Computed values

According to r²SCAN, SnZr2 (101) (I4/mcm, tetragonal) (d_slab = 4.4 Å) has a mean distance to the nearest neighbour of 2.962 Å, a distance between the film's outermost nuclei of 2.920 Å and a shortest distance between two atoms of 2.962 Å. At the r2SCAN+rVV10 level, Mo substituting for Si in beta-Y2Si2O7 (1 out of 6) (remark: doubtful) shows a calculated widest gap near the Fermi level of 2.955 eV. At the r²SCAN level, the (110) surface of TiRu2Ni3Al4 (P4mm) (4.2 Å film) shows a density of states within about 0.2 eV of the Fermi level of 0.600 states/eV per atom. At the r2SCAN+rVV10 level, Sn substituting for Si in Ba2SiSe4 (P2_1/m, monoclinic) (1 out of 4) shows a substitution energy of 0.9 eV. At the GGA-PBEsol level, Zn substituting for Si (8-fold site) in Ni4CaSi6 (I-42m, tetragonal) (1 out of 18) shows a substitution energy of -0.1 eV. According to GGA-PBEsol, IrCaO3 (R-3, rhombohedral) has a calculated band gap of 0.0 eV. In the lab, IrCaO3 (post-perovskite, Cmcm) shows a band gap of 0.34 eV (resistivity). At the DFT-LDA level, the (110) surface of MgRh2In (Fm-3m) (8.9 Å film) (remark: doubtful) shows a density of states within about 0.2 eV of the Fermi level of 0.559 states/eV per atom. At the DFT-LDA level, Ni3Fe2Mn (100) (P4/nmm, tetragonal) (d_slab = 3.5 Å) shows a magnetic moment of 1.9 μB/atom. According to HSE, La4H3F9 (Cm, monoclinic) has a volume of 14 Å³/atom. At the OFR2 level, Pd9Hf2La (P4/mmm, tetragonal) shows a density of states within about 0.4 eV of the Fermi level of 0.134 states/eV per atom. At the r²SCAN level, P substituting for O (2-fold site) in α-V2O5 (Pmmn) (10% P) shows a calculated widest gap near the Fermi level of 0.268 eV and a calculated gap between filled and empty levels of 0.268 eV. Measurements on undoped V2O5 (orthorhombic layered (Pmmn)) find an optical gap of 2.3 eV (single crystal, 300 K, transmission EELS). According to rVV10, RhNb (Pmma, orthorhombic) has a density of states within about 0.4 eV of the Fermi level of 0.899 states/eV per atom.